DFT results

| crystal | symmetry | case | functional | remark | result | experiment |
|---|---|---|---|---|---|---|
| ordered CdS0.5Se0.5 | R3m, no. 160 | +3% biaxial strain in the (0001) plane, other dimensions held | PBE+D3(BJ) | - | calculated direct gap E_g,dir 0.618 eV | - |
| BaGeMoO6 | P312 | - | r2SCAN | doubtful: it includes the strain energy of another functional's geometry | formation enthalpy -2.3 eV atom⁻¹ | - |
| NiBrI | - | nanosheet | WC | without LO-TO splitting | highest phonon wavenumber at q = 0 (without LO–TO splitting) 194 cm-1 | - |
| ordered Hg0.5Zn0.5S | Cm, no. 8 | +1.6% biaxial strain in the (001) plane | PET-MAD-S 1.6+D3(BJ) (machine-learned potential) | - | strain energy 2.632 meV/atom; average in-plane stress (tensile positive) 1.177 GPa | - |
| Sr2H2ClBr | P4mm, no. 99 | -0.8% uniaxial strain along [100] | PBEsol | - | lattice constant c 7.109 Å; volumetric mass density 4.071 g cm⁻³; mean nearest-neighbor separation 2.671 Å; shortest H–neighbor distance in the first coordination shell 2.448 Å; d_max from H to its first coordination shell 2.488 Å | - |
| cubic barium titanate | Pm-3m, no. 221 | - | GW (G0W0 from PBE) | - | calculated bandgap 3.0 eV | band gap = 3.41 eV (thermal gap from high-temperature equilibrium conductivity (above 600 C), conductivity minimum vs PO2) |
| strontium tin fluoride (SrSnF4) | R-3m, no. 166 | - | HSE06@PBE | - | calculated bandgap 4.6 eV | - |
| CoNi intermetallic | P63/mmc, no. 194 | - | PBEsol | - | magnetic moment per atom 1.1 Bohr magnetons per atom | CoNi (Fm-3m): saturation moment per atom = 1.2 μB (extrapolated to 0 K and infinite field, magnetic induction) |
| magnesium iron oxide (MgFeO2) | R-3m, no. 166 | - | PBEsol | - | near-Fermi-level density of states (DOS, window half-width ≈ 0.2 eV) 0.428 states/eV per atom; average v_F 2.056 10⁵ m/s; spin polarisation near the Fermi level -100 %; largest local magnetic moment (spin contribution) 3.579 Bohr magnetons | - |
| Mn2CoNi intermetallic | Fm-3m, no. 225 | at 6 GPa | LDA | - | average volume per atom 11 Å3/atom | - |
| cadmium mercury zinc sulfide (CdHgZn2S4) | P3m1, no. 156 | - | r2SCAN | without LO-TO splitting | highest phonon wavenumber at q = 0 (without LO–TO splitting) 336 cm-1 | - |
| BiVN2F2 | Cmmm, no. 65 | +6.75% shear strain between [001] and [100] | LDA | - | near-Fermi-level density of states (DOS, window half-width ≈ 0.2 eV) 0.446 states/eV per atom; spin polarisation near the Fermi level 41.73 %; largest local magnetic moment (spin contribution) 0.953 Bohr magnetons; strain energy 14.89 meV/atom; τ 5.342 GPa | - |
| Ag3Cu3Sn2 intermetallic | Pmm2, no. 25 | - | PBEsol | - | average volume per atom 16 Å3/atom | - |
| sodium silver chromium oxide (Na2AgCrO3) | P-1, no. 2 | - | PBE+U | - | magnetic moment per atom 0.4 Bohr magnetons per atom | - |
| iridium palladium silicide (IrPdSi2) | Pmc21, no. 26 | - | PBEsol | doubtful: it includes the strain energy of another functional's geometry | formation enthalpy -0.7 eV atom⁻¹ | - |
| indium scandium aluminum nitride (In2ScAlN4) | I-42m, no. 121 | - | mBJ | - | calculated bandgap 2.6 eV | - |
| iron copper selenide (Fe5CuSe6) | R-3, no. 148 | - | MACE-MPA-0 (machine-learned potential) | without LO-TO splitting | highest phonon wavenumber at q = 0 (without LO–TO splitting) 161 cm-1 | - |
| Bi2Te2Se | R-3m | -1% biaxial strain in the (0001) plane | PBE+D3(BJ) | doubtful: the gap is so narrow that the bands may be crossed or inverted | calculated direct gap E_g,dir 0.128 eV | unstrained Bi2Te2Se (kawazulite, rhombohedral tetradymite-type, R-3m): band gap = 0.3 eV (single crystal, 295 K, infrared reflectance with Kramers-Kronig analysis) |
| Cu3PSb | P3m1, no. 156 | at 2 GPa | PBEsol | - | cell length a 3.681 Å; lattice constant c 6.631 Å; volumetric mass density 7.327 g cm⁻³; mean nearest-neighbor separation 2.367 Å | - |
| WMo3Te8 | Pm | +1.5% biaxial strain in the (001) plane | r2SCAN | - | near-Fermi-level density of states (DOS, window half-width ≈ 0.4 eV) 0.318 states/eV per atom | - |
| Cs2LiYCl6 | P4/mmm | P4/mmm order with 67% unlike pairs | HSE06 | doubtful: it includes the strain energy of another functional's geometry | relative energy vs. Fm-3m ordering 48.72 meV/atom | - |
| yttrium scandium aluminum nitride (YScAlN3) | Imm2, no. 44 | - | PET-OMat-S (machine-learned potential) | - | average volume per atom 12 Å3/atom | - |
| Zr2Sn2SSe7 | - | nanosheet, -1.2% uniaxial strain in its plane, at right angles to a shortest lattice vector | PET-MAD-S 1.6 (machine-learned potential) | - | strain energy 1.048 meV/atom; σ_2D (uniaxial, tensile positive) -0.649 N/m | - |
| copper gallium scandium selenide (Cu2GaScSe4) | I-4, no. 82 | - | HSEsol | - | calculated bandgap 2.1 eV | - |
| Au4InBi intermetallic | R3, no. 146 | -1.5% biaxial strain in the (0001) plane | PBEsol | - | average volume per atom 20 Å3/atom | - |
| sodium lithium vanadium oxide (Na3Li2VO4) | Pmn21, no. 31 | - | PBE+U | - | formation enthalpy -1.9 eV atom⁻¹ | - |
| MgBi intermetallic | P-6m2, no. 187 | -1% biaxial strain in the (0001) plane | PBEsol | - | average volume per atom 26 Å3/atom | - |
| ordered Ge0.5Si0.5O2 | P-3m1, no. 164 | - | WC | - | calculated direct gap E_g,dir 3.946 eV | - |
| zinc-blende Sn0.5Ge0.5 | - | - | LDA | - | average volume per atom 27 Å3/atom | - |
| AlBP2 | R3m, no. 160 | - | RPBE | - | calculated direct gap E_g,dir 1.475 eV | - |
| half-Heusler LuNiBi | F-43m, no. 216 | - | PBEsol | - | average volume per atom 21 Å3/atom | - |
| CSiO4 | P21 | - | PBEsol | - | harmonic mean of the directional hole effective masses 2.507 m_e | - |